Simulation summary

Compound; Symmetry; Case; Theory; Remark; Result; measured
triclinic SiGe3As4O2; P1, no. 1; -; PBE+D3; -; atomic volume 21 Å^3/atom; -
hafnia (HfO2); -; slab model of the (100) surface, thickness ≈ 9 Å, Sn substituted for the outermost Hf; DFT-LDA; -; ionisation energy 5.7 eV; -
rhombohedral dicalcium nitride (Ca2N); R-3m, no. 166; (11-20)-oriented surface, 8.9 Å thick film; DFT (PBE); -; average DOS within approximately ±0.2 eV of the Fermi level 0.254 states/eV per atom; -
TaZrN; -; slab model of the (100) surface, thickness ≈ 8 Å, Hf substituted for the outermost Zr; DFT (PBEsol); -; "⟨dNN⟩ 2.115 Å; z_max − z_min of the atomic positions 6.155 Å; substituent–host nearest-neighbor distance in the film 2.065 Å"; -
rhombohedral MgZnO2(11-20) surface; R-3m, no. 166; 9.0 Å thick film; PW91; -; ionisation energy 4.5 eV; -
cubic TaTi; Pm-3m, no. 221; -; PW91; -; "average DOS within approximately ±0.2 eV of the Fermi level 2.067 states/eV per atom; mean magnitude of the group velocity on the Fermi surface 3.606 10⁵ m/s"; -
orthorhombic SrSnS3(010) surface; Pnma, no. 62; 3.9 Å thick film; PET-OMAD-S+D3(BJ) (machine-learned potential); -; surface energy σ 0.6 J/m^2; -
Ca2PbO4; Pbam; -; MACE-MPA-0 (machine-learned potential); -; atomic volume 14 Å^3/atom; volume = 13.73 Å³/atom (diffraction)
LiBeAs; P4/nmm; (100) surface, 9.4 Å film; PET-MAD-S 1.6+D3(BJ) (machine-learned potential); -; surface energy σ 0.9 J/m^2; -
triclinic Sr3P4; P1, no. 1; neutral Sr vacancy (VSr) (site 2 of 2), 28 atoms per supercell; DFT-LDA; -; "calculated max. energy gap near EF 0.742 eV; calculated electronic gap between occupied and empty levels 0.000 eV"; -
orthorhombic PtAgCu2(110) surface; Pmm2, no. 25; 8.8 Å thick film; DFT-LDA; -; work function 5.3 eV; -
rhombohedral InGaAl2O6; R3, no. 146; -; MACE-MPA-0 (machine-learned potential); -; atomic volume 10 Å^3/atom; -
tetragonal CdIn(110) surface; P4/nmm, no. 129; 4.5 Å thick film; PET-OMAD-S (machine-learned potential); -; surface energy σ 0.5 J/m^2; -
alpha-tungsten(110) surface; -; 8.9 Å thick film; r2SCAN meta-GGA; -; average DOS within approximately ±0.2 eV of the Fermi level 0.654 states/eV per atom; -
orthorhombic SrTaNO2; Pmc21, no. 26; -; DFT (PBEsol); -; "lattice parameter a 3.966 Å; cell length b 5.742 Å; c-axis length 5.742 Å; density 7.990 g/cc; ⟨dNN⟩ 2.081 Å; minimum interatomic distance 1.903 Å"; -
orthorhombic LiP5; Pna21, no. 33; -; r2SCAN meta-GGA; doubtful: it includes the strain energy of another functional's geometry; ΔHf -0.2 eV/atom; -